DFT results

## TiZrBa2O6 in Fm-3m, vanadium at the titanium position, 1 in 4
r2SCAN results
remark: doubtful: the run may have ended in a false, metastable or unconverged electronic or spin state
calculated largest spacing between adjacent energy levels near the Fermi level: 1.787 eV
calculated electronic gap between occupied and empty levels: 0.000 eV
experiment: undoped TiZrBa2O6 (alloy, Pm-3m): band gap 3.3 eV (diffuse reflectance)

## HfY2O5 in C2/c, point defect In_Hf, 1 in 4
HSE06 results
calculated largest spacing between adjacent energy levels near the Fermi level: 5.322 eV
calculated electronic gap between occupied and empty levels: 0.289 eV
total spin moment m_s of the cell: 1 μB
maximum local spin moment: 0.270 μB

## Cd3AgPS6 in Cc, point defect Li_i^{×}, 44-atom cell
HSE06 results
calculated largest spacing between adjacent energy levels near the Fermi level: 2.374 eV
calculated electronic gap between occupied and empty levels: 0.000 eV

## Zn2Hg2S3Se in Pm
HSE06 results
calculated largest spacing between adjacent energy levels near the Fermi level: 1.284 eV
calculated electronic gap between occupied and empty levels: 1.284 eV

## Na2ScO6I in R-3
HSE06 results
calculated largest spacing between adjacent energy levels near the Fermi level: 4.416 eV
calculated electronic gap between occupied and empty levels: 4.416 eV

## Ge2SiN4 in I41/amd
HSE06 results
calculated largest spacing between adjacent energy levels near the Fermi level: 3.022 eV
calculated electronic gap between occupied and empty levels: 3.022 eV

## rutile MgF2 in P42/mnm, Bi substituting for Mg, 1 in 8
PBEsol results
calculated largest spacing between adjacent energy levels near the Fermi level: 4.151 eV
calculated electronic gap between occupied and empty levels: 0.540 eV
experiment: undoped MgF2 (P42/mnm): band gap 12.4 eV (reflectance)

## Al4Ga4As7Sb in Cm
LDA results
calculated largest spacing between adjacent energy levels near the Fermi level: 0.471 eV
calculated electronic gap between occupied and empty levels: 0.471 eV

## CuScRa2O4 in P4/mmm, point defect Mn_Sc, 1 in 4
r2SCAN+rVV10 results
calculated largest spacing between adjacent energy levels near the Fermi level: 1.720 eV
calculated electronic gap between occupied and empty levels: 1.720 eV

## AlInCu2O4 in Pmma, point defect Pb_Cu (site 1 of 2), 1 in 8
mBEEF results
remark: doubtful
calculated largest spacing between adjacent energy levels near the Fermi level: 0.567 eV

## Rb4TlF5 in I4
r2SCAN results
calculated largest spacing between adjacent energy levels near the Fermi level: 5.006 eV
calculated electronic gap between occupied and empty levels: 5.006 eV

## Hf3SnS8 in P2/m, V substituting for Hf (site 1 of 2), 1 in 6
r2SCANh results
calculated largest spacing between adjacent energy levels near the Fermi level: 0.946 eV
calculated electronic gap between occupied and empty levels: 0.946 eV
total spin moment m_s of the cell: 1 μB
maximum local spin moment: 1.125 μB

## ZrSrGe2O7 in C2, point defect Sb_Ge, 1 in 6
r2SCAN results
calculated largest spacing between adjacent energy levels near the Fermi level: 1.817 eV
calculated electronic gap between occupied and empty levels: 0.956 eV

## GeS2 in P42/nmc
SOGGA11 results
calculated largest spacing between adjacent energy levels near the Fermi level: 1.349 eV
calculated electronic gap between occupied and empty levels: 1.349 eV
experiment: GeS2 (phase not stated): band gap 3.4 eV

## clausthalite (PbSe), point defect Hf_Pb, 3.7% Hf
HSE06 results
calculated largest spacing between adjacent energy levels near the Fermi level: 1.026 eV
total spin moment m_s of the cell: 0.000 μB
maximum local spin moment: 0.000 μB
experiment: undoped PbSe (cubic, Fm-3m): band gap 0.27 eV (300 K)

## CsHO in Pnma, point defect Rb_Cs, 1 in 16
MVS results
calculated largest spacing between adjacent energy levels near the Fermi level: 4.823 eV
calculated electronic gap between occupied and empty levels: 4.823 eV

## HgCd3S4 in P-43m, point defect Ga_Hg, 1 in 4
PBEsol results
calculated largest spacing between adjacent energy levels near the Fermi level: 0.611 eV
calculated electronic gap between occupied and empty levels: 0.000 eV

## AuRb3I2 in I4/mmm, point defect V_Rb^{×} (next to 1 Au and 5 I), 30-atom cell
HSE06 results
calculated largest spacing between adjacent energy levels near the Fermi level: 3.340 eV
total spin moment m_s of the cell: 1 μB
maximum local spin moment: 0.374 μB

## half-Heusler PtLuSb, point defect Pb_Sb, 1 in 8
HSE06 results
calculated largest spacing between adjacent energy levels near the Fermi level: 0.284 eV
calculated electronic gap between occupied and empty levels: 0.000 eV

## ZrTl2S3 in P21/m, point defect V_Zr^{×}, 24-atom cell
GW (G0W0@r2SCAN) results
calculated largest spacing between adjacent energy levels near the Fermi level: 1.082 eV
calculated electronic gap between occupied and empty levels: 1.082 eV

## Hf3Zr2SSe9 in P3m1, Cl substituting for Se (site 1 of 9), 1 in 36
DD-r2SCANH results
calculated largest spacing between adjacent energy levels near the Fermi level: 0.720 eV
calculated electronic gap between occupied and empty levels: 0.000 eV

## Sn3ZrSSe7 in P1, point defect N_Se (site 1 of 7), 1 in 14
HSE06+D3(BJ) results
calculated largest spacing between adjacent energy levels near the Fermi level: 0.661 eV
calculated electronic gap between occupied and empty levels: 0.000 eV

## BiNaF6 in R-3
PBEsol+D3(BJ) results
calculated largest spacing between adjacent energy levels near the Fermi level: 5.203 eV
calculated electronic gap between occupied and empty levels: 3.003 eV

## ZnSrO2 in Pna21, point defect N_O (site 1 of 2), 1 in 16
GAM results
remark: doubtful
calculated largest spacing between adjacent energy levels near the Fermi level: 1.057 eV
experiment: ZnSrO2 (Pnma): band gap 3.95 eV (nanostructure, optical absorption edge)